AlSb (Pa-3) by PBEsol -> Hill-averaged shear modulus GH 28.08 GPa, polycrystalline Young's modulus (Hill) 71.77 GPa, elastic modulus C11 88.44 GPa, elastic modulus C12 36.62 GPa, elastic modulus C44 29.63 GPa [measured: AlSb (F-43m): shear modulus 31.9 GPa, Young's modulus 83 GPa (polycrystal, 298 K)]
GaAl2Sb3 (P3m1) by PBEsol -> Hill-averaged shear modulus GH 29.59 GPa, polycrystalline Young's modulus (Hill) 74.91 GPa, elastic modulus C11 97.96 GPa, elastic modulus C12 33.81 GPa, elastic modulus C13 28.08 GPa
SnSi9 (I-4m2) by PET-MAD-S 1.6 (machine-learned potential) -> Hill-averaged shear modulus GH 49.34 GPa, polycrystalline Young's modulus (Hill) 123.0 GPa, elastic modulus C11 151.8 GPa, elastic modulus C12 33.25 GPa, elastic modulus C13 56.25 GPa, elastic modulus C33 130.7 GPa
HfSiO4 (Cmmm) by LDA -> Hill-averaged shear modulus GH 143.1 GPa, polycrystalline Young's modulus (Hill) 365.6 GPa, VRH Poisson's ratio 0.278, aggregate compressional wave velocity VP 7.845 km s⁻¹, isotropic aggregate VS 4.351 km s⁻¹ [measured: HfSiO4 (I41/amd): Young's modulus 297 GPa (powder, nanoindentation)]
GeSi5 (P3m1) by GFN1-xTB (tight binding) -> Hill-averaged shear modulus GH 44.38 GPa, polycrystalline Young's modulus (Hill) 113.0 GPa, elastic modulus C11 149.2 GPa, elastic modulus C12 53.86 GPa, elastic modulus C13 46.13 GPa, elastic modulus C33 156.5 GPa
Sc2YInN4 (Pmm2) by PET-OMat-S+D3(BJ) (machine-learned potential) -> Hill-averaged shear modulus GH 119.1 GPa, polycrystalline Young's modulus (Hill) 293.5 GPa, VRH Poisson's ratio 0.232, aggregate compressional wave velocity VP 7.640 km s⁻¹, isotropic aggregate VS 4.513 km s⁻¹, θD from elastic constants 642.9 K
ordered In0.5Al1.5O3 (R-3) by SevenNet-l3i5 (machine-learned potential) -> Hill-averaged shear modulus GH 99.41 GPa, polycrystalline Young's modulus (Hill) 249.6 GPa, elastic modulus C11 376.0 GPa, elastic modulus C12 131.5 GPa, elastic modulus C13 63.12 GPa, elastic modulus C33 291.6 GPa
TiWZn6 (P4/mmm) by PET-OMat-S (machine-learned potential) -> Hill-averaged shear modulus GH 67.77 GPa, polycrystalline Young's modulus (Hill) 170.1 GPa, elastic modulus C11 176.6 GPa, elastic modulus C12 87.18 GPa, elastic modulus C13 84.88 GPa, elastic modulus C33 175.2 GPa
Ge by PBE -> Hill-averaged shear modulus GH 44.05 GPa, polycrystalline Young's modulus (Hill) 106.2 GPa, elastic modulus C11 104.4 GPa, elastic modulus C12 37.89 GPa, elastic modulus C44 53.15 GPa, VRH Poisson's ratio 0.205 [measured: shear modulus 54.8 GPa, Young's modulus 138 GPa, C11 128.9 GPa (cubic, single crystal), C12 48.23 GPa (single crystal, 298 K), C44 67 GPa (cubic, single crystal, 298 K, adiabatic), Poisson's ratio 0.26 (296 K)]
NiCuSn3 (P3m1) by PET-OMat-S (machine-learned potential) -> Hill-averaged shear modulus GH 9.16 GPa, polycrystalline Young's modulus (Hill) 26.22 GPa, elastic modulus C11 91.63 GPa, elastic modulus C12 58.58 GPa, elastic modulus C13 52.45 GPa, elastic modulus C33 74.21 GPa
ThCoSn4 (Cmcm) by PET-OMat-S (machine-learned potential) (remark: doubtful: it relaxed to a cell whose proportions differ from the given one's by over 8%) -> Hill-averaged shear modulus GH 26.51 GPa, polycrystalline Young's modulus (Hill) 71.59 GPa, VRH Poisson's ratio 0.350, aggregate compressional wave velocity VP 3.574 km s⁻¹, isotropic aggregate VS 1.716 km s⁻¹, θD from elastic constants 200.4 K
V8N5 (Cmmm) by PET-OMat-S (machine-learned potential) -> Hill-averaged shear modulus GH 115.3 GPa, polycrystalline Young's modulus (Hill) 300.9 GPa, VRH Poisson's ratio 0.305, aggregate compressional wave velocity VP 8.265 km s⁻¹, isotropic aggregate VS 4.375 km s⁻¹, θD from elastic constants 672.9 K
MgSiN2 (R3m) by PBEsol -> Hill-averaged shear modulus GH 81.45 GPa, polycrystalline Young's modulus (Hill) 208.8 GPa, elastic modulus C11 309.6 GPa, elastic modulus C12 106.3 GPa, elastic modulus C13 62.06 GPa [measured: MgSiN2 (Pna21): shear modulus 113 GPa (powder), Young's modulus 281 GPa (ceramic)]
CdTe by LAK -> Hill-averaged shear modulus GH 14.95 GPa, polycrystalline Young's modulus (Hill) 39.37 GPa, elastic modulus C11 46.38 GPa, elastic modulus C12 30.65 GPa, elastic modulus C44 22.94 GPa [measured: shear modulus 13.9 GPa (polycrystal), Young's modulus 38.4 GPa, C11 53.5 GPa (300 K), C12 36.81 GPa (zincblende, 298 K), C44 20.44 GPa (single crystal, 293 K, ultrasonic)]
InAlAsBi (Pmm2) by PBE+D3(BJ) (remark: doubtful) -> Hill-averaged shear modulus GH 23.89 GPa, polycrystalline Young's modulus (Hill) 61.56 GPa, VRH Poisson's ratio 0.288, aggregate compressional wave velocity VP 3.702 km s⁻¹, isotropic aggregate VS 2.018 km s⁻¹, θD from elastic constants 215.4 K
ZnSn3Te4 (Pm-3m) by PBE -> Hill-averaged shear modulus GH 24.78 GPa, polycrystalline Young's modulus (Hill) 62.15 GPa, elastic modulus C11 109.8 GPa, elastic modulus C12 8.21 GPa, elastic modulus C44 14.63 GPa, VRH Poisson's ratio 0.254